First-principles data

GGA-PBEsol gives cubic SrTiO3 (Pm-3m) an enthalpy of formation of -3.26 eV per atom. Experimentally, it has a formation enthalpy of -1684 kJ/mol (cubic).

PBE+D3 gives Pd₃Pb (Pm3̄m, cubic) an enthalpy of formation of -0.31 eV per atom. As measured, Pd3Pb (Pm-3m) has a formation enthalpy of -118.4 kJ/mol (high-temperature direct synthesis calorimetry).

optB86b-vdW predicts that Heusler Rh₂MnGe (Fm3̄m, cubic) has an enthalpy of formation of -0.43 eV per atom.

revTPSS predicts that magnesite (magnesium carbonate) (R3̄c, rhombohedral) has an enthalpy of formation of -2.04 eV per atom. In the lab, MgCO3 (R-3c) shows a formation enthalpy of -1096 kJ/mol (298 K).

AM05 gives pyrite-type MnTe2 (Pa-3) an enthalpy of formation of -0.11 eV per atom. Experimentally, it has a formation enthalpy of -123.4 kJ/mol, or -0.4263 eV/atom (cubic, 298 K).

optB86b-vdW predicts that monoclinic TaNi₃ has an enthalpy of formation of -0.38 eV per atom.

HSE predicts that pyrochlore Cd₂Re₂O₇ has an enthalpy of formation of -1.34 eV per atom.

RPBE predicts that stolzite (lead(II) tungstate) has an enthalpy of formation of -1.84 eV per atom. When it is measured, the formation enthalpy is -1121.3 kJ/mol (tetragonal, 298 K).

optB88-vdW gives L21 Co₂TiAl an enthalpy of formation of -0.64 eV per atom. Experiment gives it a formation enthalpy of -220 kJ/mol (powder, 298 K, high-temperature direct synthesis calorimetry).

r²SCAN, corrected for spin-orbit coupling gives Rb3Ta2AsS11 (Cc) an enthalpy of formation of -0.99 eV per atom.

vdW-DF3-opt2 gives SmAlO₃ (samarium orthoaluminate) (Pnma, orthorhombic) an enthalpy of formation of -3.55 eV per atom. In experiments on SmAlO3 (Pnma), the formation enthalpy is -1790 kJ/mol (perovskite, 298 K).

GGA-PBE predicts that Mn₃Ta₂O₈ (I4₁/a, tetragonal) has an enthalpy of formation of -2.15 eV per atom.

r²SCAN+D4 gives ZnSc₂S₄ thiospinel an enthalpy of formation of -1.87 eV per atom.

optB88-vdW gives α-manganese molybdate (C2/m, monoclinic) an enthalpy of formation of -2.05 eV per atom. In the lab, MnMoO4 (C2/m) shows a formation enthalpy of -284.8 kcal/mol (298 K, solution calorimetry).

HSEsol gives AlVTe2O8 (P21/c) an enthalpy of formation of -1.91 eV per atom.

RPBE predicts that tetragonal sodium thioantimonate has an enthalpy of formation of -0.74 eV per atom.

revPBE gives EuPd2Si2 (I4/mmm) an enthalpy of formation of -0.81 eV per atom.

r²SCANh gives auricupride (Cu₃Au) an enthalpy of formation of -0.06 eV per atom. In the lab, Cu3Au (Pm-3m) shows a formation enthalpy of -26.8 kJ/mol, or -0.0694 eV/atom (L12).

rVV10 predicts that YCu₂ (Imma, orthorhombic) has an enthalpy of formation of -0.29 eV per atom.

r²SCANh gives marcasite-type ruthenium diantimonide (Pnnm, orthorhombic) an enthalpy of formation of -0.37 eV per atom. In the lab, it shows a formation enthalpy of -0.174 eV per atom (give or take 0.016, by direct synthesis calorimetry).

r²SCAN+D3 gives B2 ErAu an enthalpy of formation of -0.96 eV per atom.

PBE0 gives Heusler Co₂FeGa an enthalpy of formation of -0.26 eV per atom. As measured, it has a formation enthalpy of -103 kJ/mol, or -0.267 eV per atom (give or take 0.027, at 298 K, by direct synthesis calorimetry).

r²SCANh predicts that SrBi₂O₆ (P3̄1m, trigonal) has an enthalpy of formation of -1.45 eV per atom.

revPBE predicts that CsGdZnTe₃ (Cmcm, orthorhombic) has an enthalpy of formation of -1.14 eV per atom.

BEEF-vdW predicts that IrSn₂ (Fm3̄m, cubic) has an enthalpy of formation of -0.23 eV per atom.

PBE0 gives Th₂Se₅ (Pbcn, orthorhombic) an enthalpy of formation of -1.77 eV per atom.

HSE gives cubic hafnium(IV) nitride an enthalpy of formation of -1.65 eV per atom.

r²SCAN, corrected for spin-orbit coupling predicts that BaAg₂SnS₄ (I222, orthorhombic) has an enthalpy of formation of -0.93 eV per atom.

DFT-LDA gives SbSeI (Pnma) an enthalpy of formation of -0.32 eV per atom. In experiments on it, the formation enthalpy is -77.31 kJ/mol (powder, 298 K, electromotive force).

PET-MAD (a learned potential that was trained on r²SCAN), at its own relaxed structure and not DFT's predicts that CaC2-type strontium dicarbide has an enthalpy of formation of -0.14 eV per atom. In the lab, it shows a formation enthalpy of -84.5 kJ/mol (tetragonal, 298 K).

optB88-vdW predicts that In₄Te₃ (tetraindium tritelluride) (Pnnm, orthorhombic) has an enthalpy of formation of -0.30 eV per atom. As measured, it has a formation enthalpy of -235.5 kJ/mol (powder, 298.15 K, bomb calorimetry of the reaction with Te to InTe).

GGA-PBE gives corundum-type vanadium trioxide an enthalpy of formation of -2.28 eV per atom. Measurements on V2O3 (R-3c) find a formation enthalpy of -1213 kJ/mol (298 K).